Q: What does DFT-HSE06 give for β-Si3N4 (P63/m) (+2.25% shear strain between [0001] and [11-20]) (remark: without LO-TO splitting)?
A: The top zone-centre optical mode is 1078 cm-1.
Experimentally, unstrained Si3N4 (P63/m) has a highest zone-centre phonon of 1047 cm⁻¹ (Raman).

Task: estimate the PET-MAD-S 1.6 (machine-learned potential) result for B₅P₃AsSb (R3m).
Answer: volume per atom 13.3 Å3/atom

Task: estimate the r2SCAN+rVV10 result for HfTe2 (P63mc).
Answer: volume per atom 31.3 Å3/atom

Q: What does DFT-r2SCAN give for GaScY₂N (P4/mmm)?
A: The enthalpy of formation is -1.18 eV per atom.

Task: estimate the DFT-PBEsol result for GaIn₃P₃As (Amm2).
Answer: enthalpy of formation -0.23 eV per atom

Q: What does rVV10 give for ZnPbSSe (P6₃mc) (under an applied pressure of 2 GPa)?
A: The theoretical bandgap is 0.47 eV.

Task: estimate the DFT-PBEsol result for hexagonal delafossite CuScO₂ ([1-100] axis strained uniaxially by -2%).
Answer: theoretical Eg (direct) 2.297 eV
In the lab, unstrained CuScO2 (3-layer polytype, R-3m) shows an optical gap of 3.88 eV (powder, UV-vis absorption spectra).

Q: What does PET-OMat-S (machine-learned potential) give for Te2SeSO8 (Cm) (+2% biaxial strain in the (010) plane)?
A: The volume per atom is 17.0 Å3/atom.

Task: estimate the DFT-PBEsol result for niobium digermanide (NbGe₂) (Fddd).
Answer: wavenumber of the lowest-lying optical phonon at the Brillouin zone centre (negative if imaginary) 100.1 cm-1

Q: What does optB88-vdW give for NbHfSe₄ (P2/m)?
A: The volume per atom is 24.2 Å3/atom.

Q: What does optB88-vdW give for In₅As₄Sb (R3m) (under an applied pressure of 2 GPa)?
A: The theoretical bandgap is 0.00 eV.

Task: estimate the DFT-r2SCAN result for zincblende gallium(III) nitride (-2.4% (001) biaxial strain).
Answer: strain-induced change in total energy 12.06 meV/atom and mean in-plane stress σ∥ (positive = tensile) -7.057 GPa

Q: What does DFT-r2SCAN give for lanthanum oxytelluride (La₂O₂Te) (I4/mmm) ([110] axis strained uniaxially by +2.25%)?
A: The wavenumber of the lowest-lying optical phonon at the Brillouin zone centre (negative if imaginary) is 63.73 cm-1, the lattice thermal conductivity at 300 K, averaged over x, y and z is 7.091 W/m·K, the κ_lat ⊥ c at 300 K is 8.820 W/m·K, the κph ∥ c at 300 K is 3.634 W/m·K and the Tr(κL)/3 at 300 K with zero isotopic mass variance is 7.256 W/m·K.

Q: What does TM give for KHSe (I4mm) (remark: doubtful: it includes the strain energy of another functional's geometry)?
A: The enthalpy of formation is -0.67 eV per atom.
As measured, KHSe (R-3m) has a formation enthalpy of -35.9 kcal/mol (298 K).

Task: estimate the DFT-PBEsol result for Co₂LaSi (R-3m).
Answer: incompressibility 99 GPa

Task: estimate the r2SCAN+SOC result for CuAg₂Pt₃ (P-3m1) ([11-20] axis strained uniaxially by -2%).
Answer: theoretical bandgap 0.00 eV

Q: What does rVV10 give for Ti₂Te₅S (Pm)?
A: The volume per atom is 26.9 Å3/atom.

Task: estimate the r2SCAN+rVV10 result for strontium stannate (SrSnO₃) (Cmcm).
Answer: enthalpy of formation -2.50 eV per atom

Q: What does DFT-PBEsol give for thorium(IV) phosphide (Th₃P₄) (R-3m)?
A: The volume per atom is 24.2 Å3/atom.
Experiment gives Th3P4 (I-43d) a volume of 22.72 Å³/atom (diffraction).

Task: estimate the DFT-HSE06 result for Al₃Rh₂Mn (P4/mmm).
Answer: density of states within about 0.4 eV of the Fermi energy 0.250 states/eV per atom, degree of spin polarisation around EF -29.79 % and maximum atom-resolved spin moment 3.667 Bohr magnetons

Q: What does PBEsol+D3(BJ) give for phosphorus trichloride (PCl₃) (P6₃)?
A: The wavenumber of the lowest-lying optical phonon at the Brillouin zone centre (negative if imaginary) is 57.43 cm-1.

Q: What does r2SCAN+D4 give for ZnCdHg₂Te₄ (I-4)?
A: The hole effective mass (harmonic mean over directions) is 0.102 m₀.

Q: What does r2SCAN+rVV10 give for Na2PbCdCl6 (R3) (+1.5% uniaxial strain along [1-100])?
A: The theoretical Eg (direct) is 4.169 eV.

Q: What does PET-MAD-S 1.6 (machine-learned potential) give for VMoSi3Ge (Cm)?
A: The wavenumber of the lowest-lying optical phonon at the Brillouin zone centre (negative if imaginary) is 183.8 cm-1.

Q: What does PET-MAD-S 1.6 (machine-learned potential) give for hafnia (HfO₂) (Pa-3)?
A: The frequency of the highest optical mode at Γ in the computed cell is 698.9 cm-1.

Q: What does DFT-PBEsol give for SnAgZr₄C₂ (P-6m2) (remark: doubtful)?
A: The phonon-limited resistivity along the c axis at 300 K is 104.7 micro-ohm cm and the λep is 0.563.

Task: estimate the r2SCAN0 result for GeSi₃ (C2/m).
Answer: theoretical bandgap 1.83 eV

Q: What does DFT (LDA) give for Cs₂PoBr₅Cl (I4mm)?
A: The electron band mass is 0.46 m₀.

Task: estimate the DFT-PBEsol result for GaAl2P3 (P3m1) (at 1.5 GPa).
Answer: theoretical bandgap 1.39 eV

Task: estimate the HSE12 result for Zn₄AgInLa₆ (I4/mmm) ([001] axis strained uniaxially by +1.2%).
Answer: density of states within about 0.4 eV of the Fermi energy 0.750 states/eV per atom

Task: estimate the GW (G0W0 from PBEsol) result for BeGaAlTe4 (I-4) (+1.6% biaxial strain in the (001) plane).
Answer: theoretical bandgap 1.89 eV

Task: estimate the MACE-MPA-0 (machine-learned potential) result for PdTa₃ (Pm-3n).
Answer: wavenumber of the lowest-lying optical phonon at the Brillouin zone centre (negative if imaginary) 79.25 cm-1